Calculated properties

rhombohedral KYSTe in R3m by PBEsol → calculated smallest valence-to-conduction band gap at the same k-point 2.008 eV
MgZn4O5 in I-4 by HSE06 → calculated smallest valence-to-conduction band gap at the same k-point 2.926 eV; vs experiment: Zn0.8Mg0.2O (alloy, Fm-3m): smallest direct gap = 4.73 eV (film, abstract says band gap)